When WBaS4 (P21/c, No. 14) is calculated with DD-RSH-CAM with spin-orbit coupling, the computed excess of the smallest direct bandgap over the fundamental bandgap at the DD-RSH-CAM level is 0.00 eV.
When InSiTe3 (R-3, No. 148) is calculated with HSE06+D3, the computed smallest direct band-gap energy E_g,dir is 1.28 eV and the density is 6.03 g/cm³.
When Zr2U3C5 (C2/m, No. 12) is calculated with r²SCAN, the atomic volume is 14.6 Å³/atom.
We ran r2SCAN+U on CrSr3O5 (P4/ncc, No. 130) and found that its modulus of elasticity in shear is 41 GPa and its elastic modulus (E) is 99 GPa.
When RbSr7Cu4(AsO4)7(SO4) (Pm) is calculated with r2SCAN+U, the net spin moment is 0.00 Bohr magnetons per atom.
We ran r²SCAN on Cu11Ni4Co (R-3m, No. 166) and found that its density is 9.26 g/cm³, its energy above the lowest-energy combination of other phases is 15 meV atom⁻¹, its cohesive energy is 4.12 eV per atom and its D(E_F) is 0.57 per eV per atom.
We ran r²SCAN on AgPd2 (I4/mmm, No. 139) and found that its atomic volume is 15.6 Å³/atom.
We ran r²SCAN on Y5Si4 (P21/c) and found that its ΔH_f is -0.84 eV per atom.
Experiment gives As4O6 (Fd-3m) a formation enthalpy of -657.1 kJ/mol for As2O3. We ran r2SCAN+rVV10 on arsenolite (As4O6) and found that its ΔH_f is -1.28 eV per atom.
When Gd2Ir3Si (R-3m) is calculated with r²SCAN, the maximum local moment m_max is 7.06 μB, the J_s is 1.58 T, the absolute spin polarisation at the Fermi level is 3 % and the min(E_non-FM) − E_FM is 9 meV per magnetic atom.
When CaCeV2O8 (I-4m2) (ion: H, by: interstitial, directions: 1) is calculated with a learned potential (on structures that it relaxed and DFT didn't), the ML-potential diffusion barrier for interstitial hydrogen along the most favourable path is 0.53 eV.
When the (211) surface of CoGa2O4 (Imma) is calculated with r²SCAN, the surface energy is 1.52 J/m².
We ran r²SCAN on InCoY2 (P4/mmm, No. 123) and found that its compression modulus is 68 GPa.
When AlAsS3 (C2/m, No. 12) is calculated with r2SCAN+rVV10, the atomic volume is 21.6 Å³/atom.
When a H_i center in BeNiCoSi (P4/nmm, No. 129) is calculated with r²SCAN, the E_b of one added H atom is -1.34 eV, the effective volume of one added hydrogen atom is 3.8 Å3 and the change in total magnetization of the cell upon insertion of one H atom is 0.61 μB.
When Ta2Ti2CrAlO12 (Cmmm, No. 65) is calculated with HSE, the density is 6.42 g/cm³ and the energy above the lowest-energy combination of other phases is 31 meV atom⁻¹.